DFT results

CdHgTe2 (cadmium mercury telluride) (P3m1, no. 156), -2% uniaxial strain along [11-20]; PET-OMAD-S (machine-learned potential); strain energy per atom: 1.502 meV/atom; σ_uniaxial (tensile > 0): -0.712 GPa
MgCoO2 (magnesium cobalt oxide) (P3m1, no. 156); PET-OMat-S (machine-learned potential) (remark: not the ground state); V/N: 12.3 Å³ per atom
In4S3Te3 (R3m); PBE+D3(BJ); V/N: 25.9 Å³ per atom
NiCu3Al4 (Pmmm), +2.4% uniaxial strain along [100]; DFT (PBEsol); lattice parameter a: 2.962 angstrom; unit cell dimension b: 4.124 angstrom; c-axis lattice parameter: 8.246 angstrom; ρ: 5.890 g/cc; mean nearest-neighbour distance: 2.514 angstrom; d_min(Al–first shell): 2.482 angstrom
NbSe2 (niobium selenide), 2D slab; GFN1-xTB (tight binding); softest optical mode frequency at q = 0 (negative if unstable): 111.5 cm-1
O4SiSn (P21/c, no. 14); PBE0@PBE; calculated smallest valence-to-conduction band gap at the same k-point: 4.718 eV
rutile TiO2 (P42/mnm), +1.2% biaxial strain in the (001) plane; Buckingham (force field); V/N: 10.3 Å³ per atom; vs experimental value: unstrained TiO2 (P42/mnm): volume 10.39 Å³/atom (diffraction)
TiSnS4 (titanium tin sulfide) (P3m1, no. 156); PBE+D3(BJ); electron band mass: 0.77 m_0
cuprite (Cu2O); DFT (PBEsol); electron band mass: 0.95 m_0; vs experimental value: electron mass 0.99 m_e
CuPt-ordered Ga2AsSb (R3m); RPBE; V/N: 27.7 Å³ per atom
CrCoBr4 (chromium cobalt bromide) (Cmmm, no. 65), at 4 GPa; DFT (PBEsol); maximum distance from Co to its first-shell neighbors: 2.481 angstrom; relative volume variation: -6.819 %
Sr2HfNbO6 (strontium hafnium niobium oxide) (P4/mmm, no. 123), +2.25% uniaxial strain along [110]; PET-OMAD-S (machine-learned potential); V/N: 13.6 Å³ per atom